Calculated properties

Compound, Symmetry, Case, Theory, Result, measured
Si2N2O, Cmc21, "neutral N vacancy, 30-atom cell", r2SCAN meta-GGA, computed widest band gap in the vicinity of the Fermi level 1.844 eV; computed E_LUMO − E_HOMO 1.359 eV, -
K2PdCl4, "P4/mmm, tetragonal", "neutral Cl-site vacancy, 28 atoms per supercell", r2SCAN meta-GGA, computed widest band gap in the vicinity of the Fermi level 1.899 eV; computed E_LUMO − E_HOMO 0.785 eV, "undoped K2PdCl4 (P4/mmm): optical gap = 1.83 eV (single crystal, 8 K, optical absorption)"
Sr2SnS4, "Ama2, orthorhombic", "Cl dopant on a S site (5-fold site), with 6.25% chlorine", HSE06@PBE, computed widest band gap in the vicinity of the Fermi level 1.320 eV; computed E_LUMO − E_HOMO 0.849 eV; net spin magnetization integrated over the cell 1 Bohr magnetons; maximum site-projected spin moment 0.190 Bohr magnetons, -
MgZn4O5, "I-4m2, tetragonal", -, WC, computed widest band gap in the vicinity of the Fermi level 1.010 eV; computed E_LUMO − E_HOMO 1.010 eV, "Zn0.8Mg0.2O (alloy, wurtzite, P63mc): optical gap = 3.75 eV (film, 300 K, nominal composition, Mg fraction 0.1725 by EDX, Tauc plot of absorption)"